Simulation summary

[PBEsol] Cr2GeC MAX phase [P63/mmc]: B0 = 207 GPa; vs expt.: bulk modulus 182 GPa (compression to 50 GPa)
[r2SCAN+rVV10] AsF6B [P1]: formation energy per atom = -2.65 eV atom⁻¹
[r2SCAN+U] Cu2Cd(BO3)2 [I-42m]: total magnetic moment per atom = 0.00 μ_B/atom
[r2SCAN] CuV [P4/mmm]: maximum local moment m_max = 2.08 μB, Js = 0.00 T, absolute spin polarisation at the Fermi level = 0.00 %, ferromagnetic stabilization energy relative to the lowest competing magnetic order = -178 meV per magnetic atom